Simulation summary

[HSE06] SiO₂ (silicon(IV) oxide), (001) slab, about 8 Å thick: calculated smallest direct gap = 4.288 eV
[PBE0@PBE] brucite (MgH₂O₂), 2D form, 2 layers: calculated smallest direct gap = 5.686 eV
[HSE06] Pb₃SSeTe (space group P3m1), (112̄0)-oriented surface, 8.9 Å film: calculated smallest direct gap = 1.829 eV
[r2SCAN] anatase hafnium(IV) oxide, (001)-oriented surface, 13.1 Å film: calculated smallest direct gap = 4.288 eV; vs measured: bulk HfO2 (monoclinic, P21/c): smallest direct gap 5.61 eV (powder, 300 K, diffuse reflectance)
[HSE06@PBE] Li₉Bi₂Sb (space group Immm), (001)-oriented surface, 7.0 Å film: calculated smallest direct gap = 1.028 eV
[HSE06@PBE] m-lithium zirconium oxide, (010)-oriented surface, 9.1 Å film: calculated smallest direct gap = 5.050 eV; vs measured: bulk Li2ZrO3 (C2/c): smallest direct gap 5.5 eV (powder, UV-vis diffuse reflectance)
[HSE06@PBE] ordered In₀.₅Ga₀.₅P (space group Pmn2₁): calculated smallest direct gap = 1.721 eV; vs measured: In0.5Ga0.5P (alloy, F-43m): band gap 1.9 eV (298 K, direct, random alloy (disordered Ga/In))
[PBE+D3(BJ)] Ge3Si (space group P63mc), (10-10) surface, 6.8 Å film, hydrogen-capped: calculated smallest direct gap = 1.157 eV
[HSE06@PBE] MgZnO2 (space group P-6m2): calculated smallest direct gap = 3.862 eV; vs measured: MgZnO2 (alloy, P63mc): band gap 4.5 eV (film)
[HSE06@PBE] Li₂GeO₃ (lithium metagermanate) (space group Cmc2₁), (100)-oriented surface, 4.8 Å film: calculated smallest direct gap = 5.470 eV; vs measured: bulk Li2GeO3 (Cmc21): optical gap 6.0 eV
[HSE06@PBE] SbBr3 (space group C2/m): calculated smallest direct gap = 2.870 eV
[LDA] BAs (boron monoarsenide) (space group P6̄m2), 2D form, 2 layers: calculated smallest direct gap = 0.656 eV; vs measured: bulk BAs (zinc blende, F-43m): smallest direct gap 4.12 eV (300 K, spectroscopic ellipsometry)
[PBEsol] ordered Cd₀.₅Zn₀.₅S, (112̄0) slab, about 8 Å thick (on the ordered crystal's own axes): calculated smallest direct gap = 2.155 eV
[PBE] Ga2AlP3 (space group Imm2): calculated smallest direct gap = 2.058 eV
[PBE+D3(BJ)] ordered Cd₀.₂Hg₀.₈Se₀.₈Te₀.₂ (space group Imm2), (010)-oriented surface, 9.0 Å film: calculated smallest direct gap = 0.602 eV
[PBE] β-plumbous fluoride, (111)-oriented surface, 3.5 Å film: calculated smallest direct gap = 4.318 eV; vs measured: bulk PbF2 (cubic, Fm-3m): band gap 5.0 eV
[HSE06] Y₃Sc₂InN₆, (010) slab, about 7 Å thick ({110} on the underlying tetragonal axes), with Al for the outermost Y (remark: doubtful: the step to a band edge, which was taken from another method's bands, may not hold here): calculated smallest direct gap = 1.058 eV
[HSE06@PBE] CdZn₂Se₃ (space group P6₃mc), (101̄0)-oriented surface, 3.5 Å film: calculated smallest direct gap = 2.854 eV
[HSE06@PBE] InI (indium monoiodide) (space group Cmcm), 2D form, 1 layer: calculated smallest direct gap = 2.876 eV
[LDA] InSc2N3 (space group P3m1), (11-20) surface, 6.9 Å film: calculated smallest direct gap = 1.315 eV
[HSE06@PBE] ordered ZnS₀.₅Te₀.₅ (space group R3m), (112̄0)-oriented surface, 6.2 Å film: calculated smallest direct gap = 2.718 eV
[PBE+D3(BJ)] Bi₂O₂Se (bismuth oxyselenide) (space group I4/mmm), (101)-oriented surface, 3.7 Å film: calculated smallest direct gap = 1.827 eV
[HSEsol] Al₃PAs₂ (space group P3m1), (112̄0)-oriented surface, 10.0 Å film: calculated smallest direct gap = 1.685 eV
[PBE] ordered Cd₀.₇₅Hg₀.₂₅Se₀.₂₅Te₀.₇₅ (space group R3m), (112̄0)-oriented surface, 11.3 Å film: calculated smallest direct gap = 1.230 eV